With EAM (force field), we obtain for Ti3Al5 (Pmmm) a V/N of 16.6 Å³/atom.
Calculations on Ti3Ta3Al2C4 (P3m1) (-1% biaxial strain in the (10-10) plane) with MACE-MPA-0 (machine-learned potential) yield a V/N of 12.6 Å³/atom.
Calculations on tetragonal BaSrZr₂O₆ (P4/mmm) with HSE06@PBE yield a computed minimum direct band gap of 5.400 eV.
With DFT-PBE, we obtain for orthorhombic TaNb₂ (Fmmm) a V/N of 18.2 Å³/atom.
With MACE-MPA-0 (machine-learned potential), we obtain for Pd6GeSi2 (P-6) (+1.5% biaxial strain in the (0001) plane) a V/N of 14.9 Å³/atom.
Calculations on trigonal SbBAs₂ (P3̄m1) with SevenNet-0 (machine-learned potential) (remark: doubtful: it includes the strain energy of another functional's geometry) yield a formation enthalpy of 0.18 eV/atom.
Calculations on CaCl2-type vanadium(IV) oxide with HSEsol yield a computed VBM–CBM gap of 0.00 eV. In the lab, VO2 (monoclinic M1, P21/c) shows a band gap of 0.6 eV.
With MS2, we obtain for monoclinic SnGeSi₄O₁₂ (C2) (biaxial ε_∥ = -2.4%, (001) plane) a computed VBM–CBM gap of 4.04 eV.
With DFT-r2SCAN, we obtain for Y2MnNiO6 (P-6m2) a computed VBM–CBM gap of 0.00 eV. Measurements on Y2MnNiO6 (P21/c) find an optical gap of 1.68 eV (assuming direct allowed transitions, at an unstated temperature, from a Tauc plot of absorption, on a polycrystal with some impurity phases).
With DFT-PBEsol, we obtain for monoclinic TaNbV₂O₁₀ (Pm) (biaxial ε_∥ = -2.4%, (100) plane) a V/N of 12.6 Å³/atom.
Calculations on thiospinel FeNi₂S₄ with WC (remark: doubtful: it includes the strain energy of another functional's geometry) yield a formation enthalpy of -0.49 eV/atom.
Calculations on a sheet of CrAsSe4 with DFT (LDA) yield a D(E) averaged from about 0.2 eV below to about 0.2 eV above E_F of 0.539 states/eV per atom, a spin polarization near the Fermi level of 38.21 % and a maximum local spin moment of 2.032 Bohr magnetons.
Calculations on clinoenstatite (magnesium metasilicate) (uniaxially strained by +3.6% along [100]) with rigid-ion Morse (force field) yield a V/N of 10.8 Å³/atom. Measurements on unstrained MgSiO3 (P21/c) find a volume of 10.39 Å³/atom (diffraction).
With DFT-PBE, we obtain for B2 nickel monoaluminide (Pm3̄m) (biaxial ε_∥ = +1.5%, (111) plane) a unit cell dimension a of 2.914 Å, a density ρ of 5.750 g cm⁻³, an average nearest-neighbour interatomic distance of 2.487 Å, a shortest center-to-vertex distance in the Ni coordination polyhedron of 2.487 Å, a distance from nickel to the furthest atom in its first coordination sphere of 2.536 Å and a relative change in the (111) interplanar spacing of -0.699 %. When unstrained NiAl (CsCl type, Pm-3m) is measured, a = 2.88 Å (298 K). When unstrained NiAl (Pm-3m) is measured, the density is 5.86 g/cm³.
With DFT-r2SCAN, we obtain for monoclinic ZrV₃Si₂Ge₂ (Pm) a D(E) averaged from about 0.2 eV below to about 0.2 eV above E_F of 0.762 states/eV per atom.
Calculations on h-boron nitride (P6₃/mmc) (uniaxially strained by +2% along [0001]) with r2SCAN+rVV10 yield an effective mass of electrons of 0.57 m_e.
With AM05, we obtain for hexagonal ordered W₀.₂₅Mo₀.₇₅N (P6₃mc) a D(E) averaged from about 0.4 eV below to about 0.4 eV above E_F of 0.394 states/eV per atom.
With HSE06@PBE, we obtain for orthorhombic lead metastannate (Pnma) a computed VBM–CBM gap of 2.66 eV. In the lab, PbSnO3 (Fd-3m) shows a band gap of 2.8 eV (powder, UV-vis diffuse reflectance).
Calculations on Si3CO8 (Cmmm) with DFT-r2SCAN yield a computed minimum direct band gap of 2.504 eV.
With DFT-PBEsol, we obtain for orthorhombic ordered Sn₀.₅Si₀.₅O₂ (Cmmm) (biaxial ε_∥ = -1.2%, (010) plane) a total energy per atom referenced to zero strain of 7.015 meV atom⁻¹ and an avg. in-plane stress (+ = tension) of -9.303 GPa.
With HSE06@PBE, we obtain for orthorhombic ordered Sn₀.₂₅Si₀.₇₅C (Amm2) a computed minimum direct band gap of 2.108 eV.
Calculations on tetragonal LaYSc₂O₆ (I4̄2m) (biaxial ε_∥ = +1%, (110) plane) with MACE-MPA-0 (machine-learned potential) yield a total energy per atom referenced to zero strain of 2.773 meV atom⁻¹ and an avg. in-plane stress (+ = tension) of 3.354 GPa.
With MACE-MPA-0 (machine-learned potential), we obtain for tetragonal Ge₃STe₂ (I4/mmm) an elastic modulus C44 of 16.32 GPa, a Poisson's ratio ν_H in the Hill approximation of 0.262, a polycrystalline longitudinal elastic wave velocity v_l of 4.056 km/s, an isotropic aggregate V_S of 2.305 km/s and a Debye temperature Θ_D from the average sound velocity of 261.6 K.
Calculations on monoclinic Ga₂Al₂N₃As (Cm) (biaxial ε_∥ = +2%, (010) plane) with DFT (LDA) yield a unit cell dimension a of 12.54 Å, a unit-cell parameter b of 3.266 Å, a c-axis lattice parameter of 5.848 Å, a density ρ of 4.813 g cm⁻³, an average nearest-neighbour interatomic distance of 2.002 Å and a shortest center-to-vertex distance in the Al coordination polyhedron of 1.931 Å.